Computed values

Formula; Symmetry; System; measured; Functional; Plasma energy of the free electrons [eV]
TaSiAs; P4/nmm; -; -; r²SCAN, from the optical spectrum; 2.85
Ti2CN; Imma; -; -; r²SCAN, from the optical spectrum; 5.73
CoNiSi; Pnma; -; -; r²SCAN, from the optical spectrum; 2.00
AcHf2N3; P-3m1; -; -; r²SCAN, from the optical spectrum; 4.83
YB6; Pm-3m; -; plasma energy = 5.2 eV (single crystal, optical spectroscopy); r²SCAN, from the optical spectrum; 5.87
ScAgSn2; P4/mmm; -; -; r²SCAN, from the optical spectrum; 5.63
Sc2HCl2; C2/m; -; -; r²SCAN, from the optical spectrum; 1.29
Fe2Co3Ga; P-3m1; -; -; r²SCAN, from the optical spectrum; 5.46
Ti3Mo; Cmcm; -; -; r²SCAN, from the optical spectrum; 3.63
Pd8Se; I4/mmm; -; -; r²SCAN+rVV10, from the optical spectrum; 4.04
Sc2NiSi; Amm2; -; -; r²SCAN+rVV10, from the optical spectrum; 3.40
Li6Au3Tl; P2_1/m; wavelength: 1240, thickness: 10; -; r²SCAN, from the optical spectrum; 3.71
Zr2CS MAX phase; P6_3/mmc; wavelength: 633, thickness: 10; -; PBEsol, from the optical spectrum; 3.34
Sc4Zn3Ga; Im-3m; -; -; r²SCAN, from the optical spectrum; 4.20
D0a TiCu3; -; -; -; r²SCAN, from the optical spectrum; 3.82
Zr2Te3; R-3; -; -; r²SCAN, from the optical spectrum; 2.46